Computed values

Formula & Space group & Method & Result & experimental value \\
\hline
intermetallic MoWCo3 & Cc & DFT-PBEsol & density of states within about 0.2 eV of the Fermi level 0.940 states/eV per atom & - \\
1T-palladium diselenide & - & DFT (r2SCAN) & reflectance at 589 nm 73.21 %; refractive index at 589 nm 2.592; extinction coefficient at 589 nm 5.079; refractive index at 193 nm 1.397; extinction coefficient at 193 nm 0.765 & - \\
Ca2NiN2 (calcium nickel nitride) & C2/m & DFT-PBEsol & volume 14.7 Å³/atom & Ca2NiN2 (I4/mmm): volume = 15.56 Å³/atom (297 K, diffraction) \\
CoNi5 & Amm2 & HSE03 & magnetic moment 0.99 μB/atom & - \\